Calculated properties

Nb6Cr5Al in Immm by DFT-r2SCAN -> universal elastic anisotropy index 0.58
Ca2AuGeSi2 in Fmmm, 197Au Mössbauer resonance by DFT-r2SCAN -> quadrupolar splitting for Au 3.65 mm/s, gold electric field gradient (Vzz) 33.7 ×10²¹ V/m², asymmetry parameter of the electric field gradient at Au 0.35
half-Heusler TaPtGa, v_Ga by DFT-HSE06 (remark: further charges may be stable) -> (3−/2−) level relative to the valence band maximum 1.04 eV, (3−/2−) level's depth below the conduction band minimum 0.59 eV
low quartz (silicon(IV) oxide), Al_Si-C_O by DFT-HSE06 (remark: Al_Si–C_O(+3) may not be converged) -> complex binding energy (positive = bound) for Fermi level at the valence band maximum 5.57 eV
CdPd3O4 in Pm-3n, electrons by HSE06+SOC -> Seebeck coefficient at 300 K and a carrier concentration of 1e+18 cm⁻³ -401 μV K⁻¹, Seebeck coefficient at 300 K and a carrier concentration of 1e+19 cm⁻³ -213 μV K⁻¹, Seebeck coefficient at 300 K and a carrier concentration of 1e+20 cm⁻³ -69 μV K⁻¹
Y4Mg3Ir2 in P2/m by DFT-r2SCAN -> iridium electric field gradient (Vzz) 23.6 ×10²¹ V/m², asymmetry parameter of the electric field gradient at Ir 0.59, Ir quadrupolar coupling magnitude 467 MHz, highest NQR transition frequency for Ir 246 MHz
CaMn3O(PO4)3 in P2_1/m by r²SCAN+U shifted to the HSE06 gap -> optical absorption edge at 10 μm⁻¹ (direct transitions only) 3.87 eV
molybdenite (moly disulfide) in P6_3/mmc, Pb_Mo, in the growth that favours it most by r²SCAN+rVV10 with HSE06 band edges -> formation energy (charge -1, Fermi level at VBM) 5.60 eV, formation energy (charge -2, Fermi level at VBM) 6.55 eV
Cmcm SnSe(111) on R-3c InBO3(10-14) by r²SCAN+rVV10 -> interface dipole Δ -0.67 eV
SrRuO3 in R-3c by DFT-PBEsol -> λep (minority spin) 0.46, transport e-ph coupling strength of minority-spin electrons 0.52
Tl2OsI2Br4 in C2/m by r²SCAN+rVV10 -> osmium electric field gradient (Vzz) 32.3 ×10²¹ V/m², asymmetry parameter of the electric field gradient at Os 0.10, Os quadrupolar coupling magnitude 673 MHz, highest NQR transition frequency for Os 337 MHz
EuCuTeF in P4/nmm by r²SCAN+SOC -> orbital moment of Eu for c-axis magnetisation -0.017 Bohr magnetons, orbital magnetic moment of europium with spins along the a axis -0.016 Bohr magnetons
TiNiPtGa in I-4m2 by r²SCAN+SOC -> MAE density 0.41 MJ/m³, MAE 0.14 meV per magnetic atom, μ₀H_K 4.9 T, magnetic hardness parameter κ 3.40, theoretical maximum energy product 9 kJ/m³
CsGdTe4 in P4/nbm by r²SCAN+SOC -> Te orbital moment for magnetization along [110] 0.001 Bohr magnetons, Te orbital moment for magnetization along [1 −1 0] 0.004 Bohr magnetons
LaPdAs in P63/mmc by r²SCAN+SOC (remark: The undoped crystal's own electrons and holes change the coefficient by 10 μV/K or more up to 10²⁰ per cm³ at 300 K, up to 10²⁰ at 600 K and up to 10²⁰ at 900 K, and the second set's often at heavier doping and lower temperature too. Those values, of which some even have their sign reversed, hang on the overlap, and on giving electrons and holes the same relaxation time. r2SCAN can close a real gap. HSE06 gives these bands no gap) -> Seebeck coefficient S of the undoped material at 900 K 7 μV K⁻¹
Fe3Al2Si3 in P-1 by GW (G₀W₀@r²SCAN) -> calculated band gap 0.52 eV [expt.: band gap = 0.18 eV (polycrystal, Arrhenius plot of resistivity)]
Zr6CoNi in I4/mmm by DFT-r2SCAN -> number of electrons per f.u. not assigned to any atom 0.22
ordered RbZnAs0.5P0.5 in P-6m2, Cr_Zn, site 1c at 1/3 2/3 0 by DD-RSH-CAM -> acceptor ionization energy (−/0) 1.39 eV, (−/0) level's depth below the conduction band minimum 0.02 eV
K2AgVS4 in Fddd, electron transport by HSE06+SOC -> Seebeck coefficient at 600 K and a carrier concentration of 1e+18 cm⁻³ -780 μV K⁻¹, Seebeck coefficient at 600 K and a carrier concentration of 1e+19 cm⁻³ -582 μV K⁻¹, Seebeck coefficient at 600 K and a carrier concentration of 1e+20 cm⁻³ -383 μV K⁻¹, Seebeck coefficient at 600 K and a carrier concentration of 1e+21 cm⁻³ -183 μV K⁻¹
CsMnInBr4 in P2_1/m by r²SCAN+SOC -> Mn orbital magnetic moment (spin quantization axis along [1 0 0.31]) 0.016 Bohr magnetons, Mn orbital magnetic moment (spin quantization axis along b) 0.014 Bohr magnetons
Sr6SnO8 in Fm-3m, Mn_Sn, in the growth that favours it most by r²SCAN with HSE06 band edges (remark: further charges may be stable) -> formation energy (charge +3, Fermi level at VBM) 0.19 eV, formation energy (charge +2, Fermi level at VBM) -0.13 eV, formation energy (charge +1, Fermi level at VBM) 0.29 eV, formation energy (charge 0, Fermi level at VBM) 1.09 eV
a-Sr0.8Al0.2O1.1/GaN by DFT-r2SCAN (remark: a learned potential made the glass) -> density of the dielectric 4.175 g cm⁻³, optical permittivity of the dielectric 3.142
La2WO6 in Pmn21, La on W's site, site 2a at 0 0.25 0.52, in the growth that favours it most by r²SCAN with HSE06 band edges (remark: further charges may be stable) -> formation energy (charge 0, Fermi level at VBM) 4.20 eV, formation energy (charge -1, Fermi level at VBM) 5.60 eV, formation energy (charge -2, Fermi level at VBM) 7.60 eV, formation energy (charge -3, Fermi level at VBM) 9.34 eV
SrCuAuP in P4/nmm by DFT-r2SCAN -> gold electric field gradient (Vzz) 39.8 ×10²¹ V/m², asymmetry parameter of the electric field gradient at Au 0.00, Au quadrupolar coupling magnitude 526 MHz, highest NQR transition frequency for Au 263 MHz